compound  symmetry  case  method  remark  result  experiment
Al₃Rh₂Ru  P4/mmm, #123  in the RuCo₂Al₃ lattice  r2SCAN  -  mean nearest-neighbour distance 2.484 angstrom; mean Rh-site bond distance (CN = 14) 2.670 angstrom  -
Ca₆HfS₃Se₅  Fmm2, #42  -  LDA  -  computed E_gap 1.7 eV  -
OPtTi₂Zr  I4/mcm, #140  -  PBEsol  -  formation enthalpy -1.6 eV per atom  -
AgCl₆CsSn  P312, #149  -  DSH  -  computed E_gap 6.0 eV  -
TiIrPtAu  Pmmm  -  r2SCAN  -  V/N 15 A^3/atom  -
NbPdZr₂  P4/mmm, #123  -  MACE-MPA-0 (machine-learned potential)  -  G_H 35.99 GPa; Hill Young's modulus E_H 98.52 GPa; stiffness matrix element C11 183.9 GPa; stiffness matrix element C12 111.6 GPa; stiffness matrix element C13 85.69 GPa; stiffness matrix element C33 192.1 GPa  -
BrHIn  Immm, #71  -  PBEsol  doubtful  lattice constant c 15.34 angstrom  -
BaAl2S4  Cccm  -  r2SCAN  -  lowest zone-center optical phonon frequency (negative if imaginary) 39.35 cm-1; average lattice thermal conductivity at room temperature 4.997 W/(m·K); mean κ_lat of the monoisotopic crystal at room temperature 5.042 W/(m·K)  -
Ba₂F₂MgTe₂  P-4m2, #115  -  PBEsol  -  static dielectric constant κ 11  -
NbRh  P4/mmm, #123  +1.6% (100) biaxial strain  PBEsol  -  lowest zone-center optical phonon frequency (negative if imaginary) 148.0 cm-1  -
AuNTiZr₂  P4/mmm, #123  -  HSE06  -  computed E_gap 0.0 eV  -
wurtzite indium monoantimonide  -  +4.5% [0001]/[1-100] shear strain  HSE12  -  computed direct gap E_g,dir 0.541 eV; E_strained − E_unstrained 5.050 meV atom⁻¹; stress in shear 1.034 GPa  unstrained InSb (zinc blende, F-43m): band gap 0.23 eV (literature experimental data extrapolated to 0 K)